stillwellite-type CaBPO5: theory against experiment

### Lattice constant a
| source | value | notes |
|---|---|---|
| r2SCAN meta-GGA | 6.626 Å | calculated |
| expt. | 6.68 Å | Rietveld refinement of powder X-ray data |
| expt. | 6.684 Å | trigonal |

### Density
| source | value | notes |
|---|---|---|
| r2SCAN meta-GGA | 3.16 g/cm³ | calculated |
| expt. | 3.15 g/cm³ | trigonal, X-ray density |
| expt. | 3.106 g/cm³ | hexagonal |

### Volume
| source | value | notes |
|---|---|---|
| DFT (PBEsol) | 10.63 Å³/atom | calculated |
| r2SCAN meta-GGA | 10.64 Å³/atom | calculated |
| SevenNet-l3i5 (machine-learned potential) | 11 Å³/atom | calculated |
| expt. | 10.65 Å³/atom | diffraction |

### Lattice constant c
| source | value | notes |
|---|---|---|
| r2SCAN meta-GGA | 6.727 Å | calculated |
| expt. | 6.616 Å | powder X-ray diffraction |
| expt. | 6.612 Å | Rietveld refinement of powder X-ray data |